DFT results

magnesium silicide (Fm-3m, no. 225) / DFT-PBE / shear modulus (Hill average): 45.92 GPa / Young's modulus (Hill average): 107.7 GPa / elastic constant C11: 117.1 GPa / elastic constant C12: 23.63 GPa / elastic constant C44: 45.40 GPa / Poisson's ratio (Hill average): 0.172 [observed: shear modulus 47.6 GPa (single crystal, isotropic average of measured single-crystal elastic constants), Young's modulus 120 GPa (antifluorite), C11 121 GPa (300 K), C12 22 GPa (single crystal, 298 K, adiabatic), C44 46.4 GPa (300 K), Poisson's ratio 0.18]
PbSbAsO6 (P312, no. 149) / DFT-PBE / mean electron mass: 0.36 electron masses
ordered W0.5Mo0.5O3 (P4mm, no. 99), neutral tungsten vacancy (V(W)), 32-atom cell / DFT-PBEsol / mean outward shift of the defect site's first shell of neighbours: -0.041 Å / largest shift of a host atom: 0.306 Å
Si5C, thin film exposing the (11-20) face, about 7 Å thick ({110} on the underlying cubic axes), with Sn for the outermost Si / DFT-PBE / work function: 4.3 eV
TiCrC2 (R-3m, no. 166), neutral chromium on the titanium site (Cr(Ti)), 28-atom cell / DFT-PBEsol (remark: doubtful) / density of states within about 0.4 eV of the Fermi level: 0.630 states/eV per atom / spin polarisation near the Fermi level: 6.24 % / net spin moment of the cell: 1.341 μB / largest spin moment on one atom: 1.310 μB
ordered Hg0.5Zn0.5Se (R3m, no. 160), (11-20)-oriented surface, 8.5 Å film / DFT-PBE / electron affinity: 4.5 eV
CsAlBr4 (Pnma) / PET-OMAD-S (machine-learned potential) / volume: 37 Å³ per atom [observed: volume 38.05 Å³/atom (293 K, diffraction)]
TiMoN (I41md, no. 109), (110)-oriented surface, 7.4 Å film / DFT-r2SCAN / surface energy: 2.9 J/m²
calcium nitride chloride (P-3m1, no. 164), sulfur replacing nitrogen (S(N)), 1 in 9 / SevenNet-l3i5 (machine-learned potential) / substitution energy: -1.5 eV
KLaTi2O6 (P4/mmm), neutral La vacancy, 40-atom cell / vdW-DF2 (remark: doubtful: the moment doesn't fit the electron count, so bands are partly filled on this k-mesh) / calculated widest gap near the Fermi level: 2.163 eV / calculated gap between filled and empty levels: 0.000 eV
Sn4Cu3Au (P-3m1, no. 164) / PET-MAD-S 1.6 (machine-learned potential) / shear modulus (Hill average): 28.42 GPa / Young's modulus (Hill average): 76.56 GPa / highest zone-centre vibration of the computed cell: 223.9 cm⁻¹ / Poisson's ratio (Hill average): 0.347 / longitudinal speed of sound in a polycrystal: 3.654 km/s / transverse speed of sound in a polycrystal: 1.769 km/s
MoCrSi2 (P21, no. 4) / PET-OMat-S (machine-learned potential) / lowest optical phonon at the zone centre (negative if imaginary): 143.8 cm⁻¹
lithium tetrafluoroaluminate (P-43m, no. 215) / DFT-PBEsol / calculated smallest direct gap: 7.261 eV
titanium cobalt antimonide (R3m, no. 160), tellurium replacing antimony (Te(Sb)), under -2% of biaxial strain in the (111) plane (on the ordered crystal's own axes), 1 in 8 / mBJ (remark: doubtful: the moment doesn't fit the electron count, so bands are partly filled on this k-mesh) / net spin moment of the cell: 0.778 μB / largest spin moment on one atom: 0.132 μB
magnesium metagermanate (C2/m, no. 12) / DFT-PBEsol / energy of formation: -2.2 eV per atom [observed: MgGeO3 (phase not stated): formation enthalpy -1208.3 kJ/mol (298 K)]
copper dialuminide (Cmmm, no. 65), neutral aluminum on the copper site (Al(Cu)), 36-atom cell / DFT-PBEsol / density of states within about 0.4 eV of the Fermi level: 0.346 states/eV per atom
CaAl2Ge2 (P-3m1, no. 164), (11-20)-oriented surface, 6.3 Å film / DFT-PBE / surface energy: 0.8 J/m²
TaNbCoAl (F-43m, no. 216) / DFT-PBEsol / density of states within about 0.4 eV of the Fermi level: 1.256 states/eV per atom / spin polarisation near the Fermi level: -18.92 % / largest spin moment on one atom: 0.531 μB
Fe2CoMn (P4/mmm), (110) surface, 5.9 Å film / DFT-PBEsol / mean distance to the nearest neighbour: 2.380 Å / distance between the film's outermost nuclei: 4.209 Å / shortest distance between two atoms: 2.349 Å
TaMoN2 (P-3m1, no. 164) / DFT (LDA) / density of states within about 0.4 eV of the Fermi level: 0.393 states/eV per atom
In2CS (R3m, no. 160), (11-20)-oriented surface, 9.6 Å film / DFT-r2SCAN / ionization potential: 4.8 eV
ordered InP0.75As0.25 (Cm, no. 8), (010)-oriented surface, 4.2 Å film / DFT-PBEsol / surface energy: 0.5 J/m²
C54-titanium disilicide / DFT-PBE / volume: 14 Å³ per atom [observed: volume 14.14 Å³/atom (diffraction)]
Ge2SbAsTe5 (P3m1, no. 156), neutral antimony on the arsenic site (Sb(As)), 36-atom cell / rev-vdW-DF2 / mean outward shift of the defect site's first shell of neighbours: 0.108 Å / largest shift of a host atom: 0.134 Å